DFT results

r²SCAN+rVV10 run on orthorhombic Ba1 Hg1 Se2(130) surface (Cmc21, no. 36) finished: ionization potential = 4.78 eV
DFT-r2SCAN run on NaSr4SnSe2S2 (P2/c) finished: bulk modulus = 41 GPa
r²SCAN+rVV10 run on tetragonal Sb2 Te3 Zn4 (I41/amd, no. 141) finished: atomic volume = 28.8 Å³/atom
DFT-r2SCAN run on orthorhombic La2 O7 Pb1 Zr1(100) surface (Imma, no. 74) finished: γ_surf = 1.14 J/m2
DFT-r2SCAN run on MoO2 (I41/a) finished: ρ = 6.46 g/cm^3, formation energy with respect to competing phases = -53 meV atom⁻¹, cohesion energy = 5.88 eV atom⁻¹, N(E_F) = 0.19 per eV per atom; vs experiment: MoO2 (P21/c): density 6.47 g/cm³ (given as specific gravity), cohesive energy 6.03 eV per atom (heats of formation)
DFT-HSE06 run on orthorhombic C2 Cs2 O4 (Pbam, no. 55) finished: computed band gap = 4.87 eV
DFT-r2SCAN run on monoclinic Rh2 Sc5(11-1) surface (C2/c, no. 15) finished: work function Φ = 3.33 eV
r²SCAN+rVV10 run on AcCuSb2 (I4/mmm) finished: computed band gap = 0.00 eV
DFT-HSE06 run on Ti4WO11 (P21/m) finished: computed direct band gap = 3.47 eV
DFT-r2SCAN run on hexagonal As3 Co1 Mo2 (P63/mmc, no. 194) finished: bulk modulus = 183 GPa
DFT-HSE06 run on La3Bi9O16(NO3)4 (Pmm2) finished: atomic volume = 14.8 Å³/atom
DFT-r2SCAN run on trigonal Hg1 Li1 P2 Sn2 (P-3m1, no. 164) finished: bulk modulus = 39 GPa
r²SCAN+rVV10 run on rhombohedral Cl2 F2 O13 Y6 Zr3(10-17) surface (R-3m, no. 166) finished: γ_surf = 0.95 J/m2
DFT-PBEsol run on tetragonal Au3 Cu1 Ti4 (P4mm, no. 99) finished: atomic volume = 15.8 Å³/atom
DFT-r2SCAN run on tetragonal Ge1 W2 (P4/nmm, no. 129) finished: ΔE_f = 0.07 eV atom⁻¹
r²SCAN+rVV10 run on NbMoTcS6 (P63/m) finished: ρ = 4.80 g/cm^3, cohesion energy = 5.25 eV atom⁻¹
DFT-HSE06 run on monoclinic Cr1 Mo1 O8 Ti1 (P21/m, no. 11) finished: computed band gap = 3.10 eV
DFT-r2SCAN run on W6Fe6C (Fd-3m) finished: shear modulus G = 134 GPa, E-modulus = 345 GPa
DFT-r2SCAN run on hexagonal C3 Si1 V4 (P63/mmc, no. 194) finished: magnetic moment = 0.00 Bohr magnetons per atom
a fit to the RPA's screening (on r²SCAN's bands) run on orthorhombic Ag1 I4 Tl3 (Pmmn, no. 59) finished: screening wavenumber = 1.15 Å⁻¹
r²SCAN+rVV10 run on orthorhombic Hf1 K2 O3(114) surface (Immm, no. 71) finished: γ_surf = 0.49 J/m2
DFT-HSE06 run on orthorhombic Mg1 O5 Zn4 (Pna21, no. 33) finished: computed band gap = 3.03 eV; vs experiment: Mg0.2Zn0.8O (wurtzite, P63mc): band gap 3.58 eV (film, 300 K, UV-Vis transmittance and reflectance)
DFT-HSE06 run on Sc2Ge2O7 (Fd-3m) finished: computed direct band gap = 5.71 eV
DFT-r2SCAN run on orthorhombic K1 Mg4 P3 (Cmcm, no. 63) finished: bulk modulus = 50 GPa
DFT-r2SCAN run on InPaO4 (I41/a), neutral O vacancy, O-rich finished: formation enthalpy = 4.25 eV
DFT-r2SCAN run on monoclinic Ag4 O7 V2 (C2/c, no. 15) finished: atomic volume = 14.1 Å³/atom
r²SCAN+U run on tetragonal Cu2 F6 Si1 (I4/m, no. 87) finished: atomic volume = 12.9 Å³/atom
r²SCAN+rVV10 run on monoclinic S6 Sb1 Sc3 (C2/m, no. 12) finished: ΔE_f = -1.69 eV atom⁻¹
DFT-r2SCAN run on zinc-blende GaAs, elements: metals finished: lowest formation energy of an A_B + B_A antisite defect pair = 2.64 eV
DFT-r2SCAN run on Mg8Cd7PbSn16P32 (P-4), (113) surface (remark: may be polar) finished: γ_surf = 0.76 J/m2
r²SCAN+rVV10 run on Cs12Ag5BiCuV5Te24 (F222), (012) surface finished: γ_surf = 0.23 J/m2
DFT-r2SCAN run on Heusler YAg2In finished: atomic volume = 21.0 Å³/atom; vs experiment: volume 20.66 Å³/atom (diffraction)